| Compound | Space group | Case | Method | Atomic volume [Å³/atom] | lab value |
|---|---|---|---|---|---|
| wurtzite InP | - | ε_biax = -1.6% in the (11-20) plane | WC | 24.8 | unstrained InP (F-43m): volume = 25.27 Å³/atom (diffraction) |
| Sr2Pd2Ag | Immm | - | TM | 24.1 | - |
| Pt2AgS3 | P-3m1 | - | PBEsol | 18.0 | - |
| CdHg6S7 | R3m | - | Stillinger-Weber (force field) | 25.1 | - |
| InGa2P3 | Cmc2_1 | - | r2SCAN | 22.0 | - |
| ScO2 | C2/m | - | r2SCAN | 10.5 | - |
| PbSnSSe | P2/m | -0.8% biaxial strain in the (010) plane | MACE-MPA-0 (machine-learned potential) | 27.5 | - |
| CuPS3 | P4_2/mnm | P = 2 GPa | HSE06 | 20.4 | - |